First-principles data

Q: What does DFT (r2SCAN) give for Ga5RuU (P4/mmm)?
A: The maximum sphere-projected spin moment is 2.23 Bohr magnetons.

Task: estimate the r²SCAN+rVV10 result for Ba2TiS4 (P21/c).
Answer: cell volume per atom 28 Å³ per atom
In the lab, Ba2TiS4 (Pnma) shows a volume of 27.27 Å³/atom (diffraction).

Task: estimate the r²SCAN+U result for FrCrSe2O8 (R-3).
Answer: effective density of states for holes at T = 300 K 1.4e+21 cm⁻³, energy separation to the next valence band of the same spin 0.19 eV and energy separation between the spin-up and spin-down valence-band maxima 0.96 eV

Task: estimate the r²SCAN+rVV10 result for Cs3CaHg2Cl9 (P-3m1).
Answer: Cs 5p orbital occupancy per atom 6.0, occupied Cs 5p band center relative to the valence band maximum -6.34 eV, Hg 5d orbital occupancy per atom 10, occupied Hg 5d band center relative to the valence band maximum -5.32 eV, Cl 3p orbital occupancy per atom 5.7 and occupied Cl 3p band center relative to the valence band maximum -1.49 eV

Q: What does r²SCAN+U give for TlCu2O2 (Imma)?
A: The magnetic moment is 0.0 Bohr magnetons per atom.

Q: What does DFT (r2SCAN) give for Ni5ScSb (P4/mmm)?
A: The E_form is -0.2 eV atom⁻¹.

Q: What does r²SCAN+rVV10 give for C4H7AgN2O3 (C2221)?
A: The rate of change of the band gap with pressure is -24.3 meV/GPa, the computed ∂E_g/∂(ln V) is 0.68 eV, the computed direct band gap deformation potential ∂E_g,dir/∂ln V is 0.73 eV and the inverse volume compressibility is 28.1 GPa.

Task: estimate the r²SCAN+U result for 1212-type Cu2PrBa2TlO7.
Answer: average Bader charge of Tl 1.36 e, average Bader charge of Ba 1.56 e, average Bader charge of Pr 2.20 e, average Bader charge of Cu 1.08 e and average Bader charge of O -1.26 e